Computed values

Crystal	Space group	Case	Method	Remark	Result	lab value
LaAgOSe	No. 129	-	MS1	-	energy of formation -2.10 eV per atom	-
InPbSb	No. 186	-	OFR2	doubtful	density of states within about 0.2 eV of the Fermi level 0.351 states/eV per atom	-
HfSeH₂	No. 31	[100] axis strained uniaxially by +1%	PET-OMAD-S (machine-learned potential)	-	energy relative to the unstrained cell 0.365 meV/atom; uniaxial stress, positive in tension 1.123 GPa	-
Sc₆In₃PN₂	No. 12	-	GGA-PBEsol	-	volume 18.1 Å³ per atom	-
TeO2	Fdd2	+4.5% shear strain between [100] and [010]	r²SCAN	without LO-TO splitting	top optical phonon 765 cm⁻¹	unstrained TeO2 (alpha-TeO2 tetragonal, P41212): highest zone-centre phonon = 784 cm⁻¹ (single crystal, polarized Raman)
ScAsS	No. 129	-	vdW-DF3-opt2	-	volume 17.9 Å³ per atom	-
LiLu₂NbO₆	No. 146	-	r²SCAN	-	energy of formation -3.30 eV per atom	-
Hf₂Zr₃TiN₆	No. 189	-	HSEsol	-	volume 11.2 Å³ per atom	-
SrAgSb	P63mc	on the lattice of CaAgSb	GGA-PBEsol	-	mean distance to the nearest neighbour 2.884 Å; mean distance from the Sr site to its 14 nearest neighbours 3.375 Å	-
CdZr3N	Pmmm	-	GGA-PBEsol	-	longitudinal speed of sound in a polycrystal 5.027 km/s; transverse speed of sound in a polycrystal 2.570 km/s; elastic Debye temperature 326.7 K	-
LaZrB₄	No. 191	-	HSE	doubtful: it includes the strain energy of another functional's geometry	energy of formation -0.70 eV per atom	-
ScRhIr₂	No. 123	-	HSE	-	energy of formation -0.73 eV per atom	-
ZrSnPtSe₆	No. 8	-	PET-OMat-S (machine-learned potential)	doubtful: it includes the strain energy of another functional's geometry	energy of formation -0.66 eV per atom	-
fluorite-type PtSn₂	-	-	OFR2	-	density of states within about 0.2 eV of the Fermi level 0.337 states/eV per atom; mean Fermi velocity 8.864 10⁵ m/s	-
lanthanum orthoniobate	No. 12	-	r²SCAN+D3(BJ)-ATM	doubtful: it includes the strain energy of another functional's geometry	energy of formation -3.28 eV per atom	-
TaTi5C6	P-3m1	-	GGA-PBEsol	-	density of states within about 0.4 eV of the Fermi level 0.216 states/eV per atom	-
MgY4Se7	Cm	+3% uniaxial strain along [010]	r²SCAN	doubtful: the cells may differ in a second way, such as a distortion that only some of them made, so their differences needn't come from the stated change	calculated smallest direct gap 1.566 eV	-
LiNbO2	P63/mmc	-2% biaxial strain in the (10-10) plane	GGA-PBEsol	without LO-TO splitting	top optical phonon 722 cm⁻¹	-
wurtzite boron monophosphide	No. 186	(101̄0) in-plane biaxial strain of +0.5%	PBEsol+D3(BJ)	-	energy relative to the unstrained cell 0.811 meV/atom; mean in-plane stress, positive in tension 2.228 GPa	-
Sc₆CuAuIn₄	No. 139	-	PET-OMat-S (machine-learned potential)	-	shear modulus (Hill average) 38.36 GPa; Young's modulus (Hill average) 97.83 GPa; highest zone-centre vibration of the computed cell 229.7 cm⁻¹; energy of mixing from Sc3AuIn2 and Sc3CuIn2 in the P4/mmm structure 0.381 meV/atom; Poisson's ratio (Hill average) 0.275; longitudinal speed of sound in a polycrystal 4.390 km/s	-
Rh₂CuAl₅	No. 6	-	r²SCAN	-	volume 14.0 Å³ per atom	-
titanium monoarsenide	No. 194	-	MS0	-	density of states within about 0.2 eV of the Fermi level 0.428 states/eV per atom	-
Pb₂GeSiO₈	No. 12	-	GGA-PBEsol	without LO-TO splitting	top optical phonon 729 cm⁻¹	-
RuGa2	Fddd	-	DFT-LDA	-	energy of formation -0.45 eV per atom	formation enthalpy = -123 kJ/mol, or -0.4249 eV/atom (powder, high-temperature direct synthesis calorimetry)